Formula & Symmetry & measured & Functional & Atomic volume [Å3/atom] \\
\hline
monoclinic Ba$_3$In$_2$(AsO$_4$)$_4$ & P2$_1$/c, no. 14 & - & HSE06 & 15.2 \\
MnNi4 & Cmmm & - & revTPSS & 10.8 \\
trigonal ordered Mg$_{0.125}$Zn$_{0.875}$O & P3m1, no. 156 & - & r2SCAN & 11.8 \\
monoclinic Cu$_2$P$_7$ & C2/m, no. 12 & - & r2SCAN & 17.8 \\
rhombohedral BiScTe$_3$ & R3m, no. 160 & - & r2SCAN+rVV10 & 32.4 \\
tetragonal Tl$_2$ZnSnTe$_4$ & I$\bar{4}$2m, no. 121 & - & r2SCAN+rVV10 & 31.6 \\
monoclinic Bi$_3$Mn$_2$O$_6$Cl & P2/c, no. 13 & - & r2SCAN+U+rVV10 & 17.2 \\
CsCl-type CaPd & - & - & r2SCAN+rVV10 & 21.1 \\
orthorhombic BiVO$_4$ & - & volume 13.51 Å³/atom (diffraction) & HSE06 & 13.4 \\
HfNi3Ge2 & C2/m & - & r2SCAN & 13.7 \\
Fe47CuGe16 & I4/mmm & - & r2SCAN & 12.3 \\
cubic Th$_3$Pd$_{12}$Hg & Im$\bar{3}$m, no. 229 & - & r2SCAN & 17.8 \\